When CaSb [P63/mmc] (+1.5% biaxial strain in the (0001) plane) is calculated with HSE06, the average volume per atom is 33.4 Å³/atom.

We ran r²SCAN on Pb3Sn3S4Se2 [C2/m] and found that its average volume per atom is 26.6 Å³/atom.

We ran GGA-PBEsol on BaNiO₃ [Pm3̄m] and found that its average volume per atom is 11.7 Å³/atom. When BaNiO3 (P63mc) is measured, the volume is 13.20 Å³/atom (diffraction).

We ran SevenNet-l3i5 (machine-learned potential) on Mg2CdSnSe4 [Fmmm] and found that its average volume per atom is 23.5 Å³/atom.

When Sn₃Si₁₃ [R3m] is calculated with r²SCAN, the average volume per atom is 22.6 Å³/atom.

When HfSe [P6₃/mmc] is calculated with r²SCAN, the average volume per atom is 19.1 Å³/atom.

We ran PET-OMAD-S (machine-learned potential) on Nb₂MoO₆ [P3̄1m] (P3̄1m configuration, 67% heteroatomic pairs) and found that its average volume per atom is 11.2 Å³/atom.

When ZnRhTe [F-43m] (+2.4% biaxial strain in the (110) plane) is calculated with r²SCAN, the average volume per atom is 19.4 Å³/atom.

When GaAlPAs [Pmm2] (pressure: 1.5 GPa) is calculated with LDA, the average volume per atom is 20.9 Å³/atom.

When Ta5Pd2 [I4/mmm] (+1.2% uniaxial strain along [100]) is calculated with r²SCAN, the average volume per atom is 17.2 Å³/atom.

When RuB [P6̄m2] (+1.6% [112̄0] uniaxial strain) is calculated with r²SCAN, the average volume per atom is 10.2 Å³/atom.

We ran MACE-MPA-0 (machine-learned potential) on VIr₄Si₅ [P3m1] and found that its average volume per atom is 15.7 Å³/atom.